Calculated properties

## Mg2TiTaO6 (P1)
r2SCAN+U results
bulk modulus B: 166 GPa

## BiInO2 (#194)
r2SCAN+rVV10 results
volume: 17 Å^3/atom

## Bi2Rh2O7 (#227), gap: HSE06, wavelength: 248, period: 100, width: 30, height: 150
r2SCAN, with independent particles results
refractive index n of the film at 248 nm: 2.86
film extinction coefficient at 248 nm: 1.88

## Cr3Si-type Nb3Sb
PBEsol results
volume: 18 Å^3/atom
measured: volume 18.19 Å³/atom (diffraction)